First-principles data

crystal & space group & system & functional & result & experiment \\
\hline
PtPdSi2 & Pmn21 & - & PET-MAD-S 1.6 (machine-learned potential) & incompressibility 162 GPa & - \\
TiNiSi2 & Pmn21 & (100) surface, 7.6 Å film & DFT-LDA & γ$_{surf}$ 1.78 J m-2 & - \\
delafossite CuInO$_{2}$ & - & - & HSE06+D3(BJ) & calculated largest energy gap near the Fermi level 1.732 eV; calculated gap between the highest occupied and lowest unoccupied levels 1.732 eV & - \\
ZrTiVN$_{3}$ & P3m1 & - & DFT-LDA & average DOS within approximately ±0.4 eV of the Fermi level 0.541 states/eV per atom & - \\
Bi2Sb2Se3Te3 & Cm & - & PBE+D3 & calculated electronic band gap 0.23 eV & - \\
ZrMoN$_{2}$ & P$\bar{6}$m2 & W substitutional on Mo (WMo), 25% W substitution & r2SCAN meta-GGA & average DOS within approximately ±0.4 eV of the Fermi level 0.385 states/eV per atom & - \\
As$_{2}$Se$_{3}$ & R$\bar{3}$m & - & PET-OMat-S+D3(BJ) (machine-learned potential) & cell volume per atom 22.8 Å^3/atom & As2Se3 (P21/c): volume = 25.62 Å³/atom (diffraction) \\
Al2NP & P3m1 & (11-20) surface, 7.0 Å film & HSE06 hybrid DFT & calculated electronic band gap 2.40 eV & - \\